DFT results

Sn3GeO8 in Immm (+1% biaxial strain in the (100) plane) was studied in TPSS, where its mh* (harmonic average over directions) equals 1.404 m0.

Within PBE, PbSrTi2O6 in P4/mmm (+1.5% shear strain between [110] and [001]) is found to have an energy relative to the unstrained structure of 0.810 meV atom⁻¹ and a stress in shear of 1.515 GPa.

W2Nb2Se7Te in Pm was studied in r2SCAN+D3(BJ), where its volumetric mass density equals 7.808 g/cc, its mean distance to the closest neighbouring atom equals 2.558 angstrom, its a-axis lattice constant equals 5.904 angstrom, its length of lattice vector b equals 3.408 angstrom, its lattice parameter c equals 13.04 angstrom and its conventional unit cell angle β equals 90.13 °.

trigonal GaAlSc2Sb4 in P3m1 was studied in PBE, where its computed Eg (direct) equals 0.682 eV.

orthorhombic AuLiTe in Fddd was studied in PBE, where its mh* (harmonic average over directions) equals 0.585 m0, its arithmetic mean of the Voigt and Reuss shear moduli equals 4.43 GPa, its isotropic Young's modulus in the Voigt–Reuss–Hill (VRH) scheme equals 12.50 GPa, its Poisson's ratio (Voigt–Reuss–Hill average) equals 0.409 and its longitudinal acoustic velocity (polycrystalline average) equals 2.062 km s⁻¹.

antifluorite magnesium stannide (under 0.5 GPa pressure) was studied in PBE, where its V/N equals 26.1 Å³/atom. Experimentally, Mg2Sn (Fm-3m) at ambient pressure has a volume of 25.80 Å³/atom (diffraction).

Within MACE-MPA-0 (machine-learned potential), trigonal Ti3Sr2BaO9 in P-3m1 (+2% (0001) biaxial strain) is found to have an energy relative to the unstrained structure of 11.02 meV atom⁻¹ and a half-trace of the in-plane stress tensor (compression negative) of 6.832 GPa.

wurtzite gallium nitride in P6_3mc (-3% (11-20) biaxial strain) was studied in PBE, where its a-axis lattice constant equals 3.163 angstrom, its lattice parameter c equals 5.084 angstrom, its volumetric mass density equals 6.159 g/cc, its mean distance to the closest neighbouring atom equals 1.937 angstrom, its shortest bond length from Ga to its first coordination sphere equals 1.937 angstrom and its longest center-to-vertex distance in the Ga coordination polyhedron equals 1.951 angstrom. Experimentally, unstrained GaN (P63mc) has a density of 6.15 g/cm³ (298 K). Experimentally, unstrained GaN (hexagonal, P63mc) has a = 3.189, c = 5.182 Å (300 K).